{"compound": "tetragonal BaSrZrTiO6", "space_group": "P4_2/mmc, no. 131", "method": "DFT-r2SCAN", "mass per unit volume [g/cm3]": 5.707, "average distance from each atom to its closest neighbor [angstrom]": 2.160, "lattice parameter a [angstrom]": 5.744, "lattice parameter c [angstrom]": 8.115}
{"compound": "monoclinic Co3NiSiGe", "space_group": "Pm, no. 6", "system": "biaxially strained by +1.5% in the (010) plane", "method": "DFT-PBE", "maximum distance from Si to its first-shell neighbors [angstrom]": 2.765, "out-of-plane strain normal to (010) [%]": -1.329}
{"compound": "TiWO5", "space_group": "Amm2", "method": "DFT-PBE", "average volume per atom [Å³ per atom]": 13.2}
{"compound": "orthorhombic NbIrCoNi", "space_group": "Pmmm, no. 47", "method": "SevenNet-l3i5 (machine-learned potential)", "average volume per atom [Å³ per atom]": 13.4}
{"compound": "HfS2", "system": "sheet", "method": "PW91", "average two-dimensional elastic modulus E2D [N/m]": 77.86}
{"compound": "19H-SiC", "space_group": "P3m1, no. 156", "system": "biaxially strained by +1% in the (10-10) plane", "method": "SevenNet-0 (machine-learned potential)", "average volume per atom [Å³ per atom]": 10.6, "experiment": "unstrained SiC (P3m1): volume 10.34 Å³/atom (diffraction)"}
{"compound": "trigonal TaAlN2", "space_group": "P-3m1, no. 164", "method": "MACE-MPA-0 (machine-learned potential)", "average volume per atom [Å³ per atom]": 9.8}
{"compound": "orthorhombic AlB3N4", "space_group": "Amm2, no. 38", "method": "DFT (LDA)", "remark": "doubtful", "hole conductivity effective mass (directional harmonic mean) [m_e]": 1.320}
{"compound": "WSSe", "system": "sheet, +0.75% biaxial strain in its plane", "method": "DFT-PBE", "lowest q = 0 optical phonon frequency ν_opt (minus sign if imaginary) [cm^-1]": 185.4}
{"compound": "TaZrN2", "space_group": "P4/mmm", "method": "MACE-MPA-0 (machine-learned potential)", "heat of formation [eV/atom]": -1.31}
{"compound": "B2 NiSi", "space_group": "Pm-3m, no. 221", "method": "SCAN", "density of states N(E) averaged over approximately EF ± 0.2 eV [states/eV per atom]": 0.259, "Fermi velocity averaged over the Fermi surface [10⁵ m/s]": 6.978}
{"compound": "YScTe2", "space_group": "R-3m", "method": "DFT-PBEsol", "heat of formation [eV/atom]": -1.26}
{"compound": "MoS2", "system": "atomically thin sheet, both in-plane lattice constants changed by +1.2%", "method": "DFT (LDA)", "electron effective mass [m_e]": 0.41}
{"compound": "tetragonal Ag2MnGeTe4", "space_group": "I-42m, no. 121", "method": "DFT-PBE", "remark": "not the ground state", "magnetic moment per atom [μB/atom]": 0.59}
{"compound": "tetragonal Zr3TiN4", "space_group": "P4/mmm, no. 123", "system": "biaxially strained by +0.75% in the (001) plane", "method": "PET-MAD-S 1.6 (machine-learned potential)", "average volume per atom [Å³ per atom]": 11.7}
{"compound": "tetragonal CeRuPO", "space_group": "P4/nmm, no. 129", "system": "at 5 GPa", "method": "DFT-PBEsol", "magnetic moment per atom [μB/atom]": 0.10, "experiment": "CeRuPO (P4/nmm): net moment 0.107 μB/atom (the saturation moment along c, smaller than in the basal plane, at 2 K, by magnetisation measurements, on a single crystal)"}